[HSE] rhombohedral Ag3O4Si [R3c]: average volume per atom = 13 Å³/atom
[r²SCAN] rhombohedral Ca3MgSnTe5 [R-3m]: average volume per atom = 31 Å³/atom
[r²SCAN] orthorhombic CeCoGa [Pnma]: average volume per atom = 18 Å³/atom
[r²SCAN+rVV10] Mg2ScTe4 [R-3m]: average volume per atom = 30 Å³/atom
[r²SCAN] rhombohedral Au2CMo2O2 [R-3m]: average volume per atom = 13 Å³/atom
[r²SCAN] Ta12InGa3C8Sb [P3m1]: average volume per atom = 14 Å³/atom
[r²SCAN] Ta2CN [P63/mmc]: average volume per atom = 11 Å³/atom
[r²SCAN] IrPt2 [P-3m1], no spin: average volume per atom = 15 Å³/atom
[r²SCAN] monoclinic InN3O2P2 [Cm]: average volume per atom = 13 Å³/atom
[r²SCAN+rVV10] tetragonal cesium monosilicide [P42/nmc]: average volume per atom = 38 Å³/atom [expt.: CsSi (P-43n): volume = 38.53 Å³/atom (293 K, diffraction)]
[r²SCAN+rVV10] Cd2In2Se5 [P21]: average volume per atom = 28 Å³/atom
[HSEsol] monoclinic Ag7Al7HfNiTe16 [P2]: average volume per atom = 29 Å³/atom
[r²SCAN+rVV10] orthorhombic cesium perrhenate [Pbcn]: average volume per atom = 22 Å³/atom
[r²SCAN] SrNiO3 [Pnma]: average volume per atom = 12 Å³/atom
[r²SCAN] monoclinic IrO4Sr [P21/c]: average volume per atom = 15 Å³/atom
[HSEsol] cubic As16BIn15 [I-43m]: average volume per atom = 26 Å³/atom